Simulation summary

- monoclinic InSe in C2/m: PBE calculated band gap E_g 0.54 eV [observed: InSe (phase not stated): band gap = 1.26 eV (direct)]
- ScGe2SbTe5 in P3m1, +3% biaxial strain in the (0001) plane, other dimensions held: rev-vdW-DF2 calculated band gap E_g 0.39 eV
- Mg2ZnO3 in I4/mmm: GW (G0W0 from PBEsol) calculated band gap E_g 4.38 eV
- half-Heusler ErNiSb in F-43m: LDA calculated band gap E_g 0.00 eV
- ThMn2Si2 in I4/mmm: PBEsol (remark: not the ground state) calculated band gap E_g 0.00 eV
- PbFCl-type lanthanum oxide iodide in P4/nmm: revPBE calculated band gap E_g 3.28 eV [observed: optical gap = 4.82 eV (powder, diffuse reflectance edge)]
- InGe2NbO6 in P4/mmm: PBE calculated band gap E_g 0.71 eV
- sodium lutetium sulfide in R-3m: r2SCAN calculated band gap E_g 2.68 eV